| Compound | Symmetry | Case | Functional | Remark | Result | lab value |
|---|---|---|---|---|---|---|
| rhombohedral Ga4In3P6As | R3m | - | r²SCAN | - | atomic volume 23 Å3/atom | - |
| monoclinic NbFeSr2O6 | C2/m | - | AM05+U+SOC | not the ground state | net magnetization 0.5 μB per atom | - |
| monoclinic V2CuSe4 | C2/m | - | MACE-MPA-0 (machine-learned potential) | without LO-TO splitting | highest Γ-point phonon frequency 242 cm-1 | - |
| orthorhombic Ni2Mg | Pnma | - | GGA-PBEsol | - | Debye temperature from elastic wave velocities 439.5 K | - |
| trigonal Sn3NbSe6Te2 | P3m1 | - | HSE06+D3(BJ) | - | density of states N(E) averaged over approximately EF ± 0.4 eV 0.451 states/eV per atom | - |
| cubic perovskite YbKF3 | Pm-3m | - | HLE17 | - | effective mass of electrons 0.59 m0 | - |
| tetragonal ordered Hg0.2Mg0.8S | I-4 | +3% uniaxial strain along [110] | HSE | - | calculated min. direct gap 3.371 eV; reciprocal of the direction-averaged inverse hole effective mass 0.705 m0; strain energy Es 2.941 meV atom⁻¹; uniaxial stress σ (positive in tension) 1.403 GPa | - |
| orthorhombic Cu5Ni6Co | Immm | - | r²SCAN | - | net magnetization 0.4 μB per atom | - |
| tetragonal Zn2PbSrCl8 | I-4 | on the lattice of SrCaZn2Cl8 | HSE | - | calculated min. direct gap 5.584 eV; median optical excitation energy 9.972 eV | - |
| monoclinic MnC2N2S2 | C2/m | spins up-up-down | rev-vdW-DF2 | - | calculated E_gap 0.9 eV | MnC2N2S2 (C2/m): band gap = 4.2 eV (powder, diffuse reflectance) |
| rutile MoO2 | P4_2/mnm | -0.75% biaxial strain in the (110) plane | TM | - | density of states N(E) averaged over approximately EF ± 0.2 eV 0.246 states/eV per atom; electron spin polarization in an energy window around EF 83.23 %; maximum spin magnetic moment on a single atom 1.813 μ_B | - |
| triclinic C10H4N2S2 | P-1 | at 2 GPa | DFT-LDA | - | atomic volume 10 Å3/atom | C10H4N2S2 (P-1) at ambient pressure: volume = 12.78 Å³/atom (173 K, diffraction) |
| BaAl2Ti2O8 | P-3 | - | LAK | - | atomic volume 17 Å3/atom | - |
| HfS2 | - | sheet | DFT-LDA | - | effective mass of electrons 0.42 m0 | - |
| hexagonal GaInSe3 | P6_3/mmc | - | r²SCAN | - | formation energy per atom -0.5 eV atom⁻¹ | - |
| triclinic RuOsZr8 | P-1 | +1.6% uniaxial strain along [001] | r²SCAN+SOC | - | density of states N(E) averaged over approximately EF ± 0.2 eV 1.083 states/eV per atom | - |